Calculated properties

crystal & symmetry & system & theory & remark & result & measured \\
\hline
alpha-PbO2-type GeO2 & - & -3% (010) biaxial strain, out-of-plane dimension fixed & HSE & - & calculated smallest valence-to-conduction band gap at the same k-point 5.010 eV; E_strain 36.41 meV atom⁻¹; avg. in-plane stress (+ = tension) -22.04 GPa & unstrained GeO2 (rutile, P42/mnm): band gap = 4.68 eV (10 K, optical absorption) \\
orthorhombic GaIn5As3Sb3 & No. 25 & +3.6% uniaxial deformation along [100] & r²SCAN0 & doubtful & calculated smallest valence-to-conduction band gap at the same k-point 0.913 eV & - \\
triclinic C26H26Br2N2S3 & No. 2 & - & HSE06+D3(BJ) & - & calculated smallest valence-to-conduction band gap at the same k-point 1.550 eV & - \\
monoclinic SnTeS4 & No. 10 & +1.5% shear deformation between [100] and [010] & r²SCAN+D3(BJ) & - & calculated smallest valence-to-conduction band gap at the same k-point 1.313 eV & - \\
monoclinic potassium selenide (K2Se5) & No. 12 & - & B1WC & - & calculated smallest valence-to-conduction band gap at the same k-point 1.937 eV & - \\
triclinic C9H6FeO8 & No. 2 & 1.5 GPa & r²SCAN0 & - & calculated smallest valence-to-conduction band gap at the same k-point 4.728 eV & - \\
β-SnS & Cmcm & +1.6% uniaxial strain along [010] & r²SCAN+rVV10 & doubtful: the k-points may have missed a band edge, or a crossing of bands & calculated smallest valence-to-conduction band gap at the same k-point 1.014 eV & unstrained SnS (α, orthorhombic): smallest direct gap = 1.3 eV \\
monoclinic lanthanum yttrium oxide (La7YO12) & No. 6 & - & DFT-LDA & - & calculated smallest valence-to-conduction band gap at the same k-point 2.605 eV & - \\
C11H17NO3 & P1 & -0.75% uniaxial strain along [001] & DFT-LDA & - & calculated smallest valence-to-conduction band gap at the same k-point 4.159 eV & - \\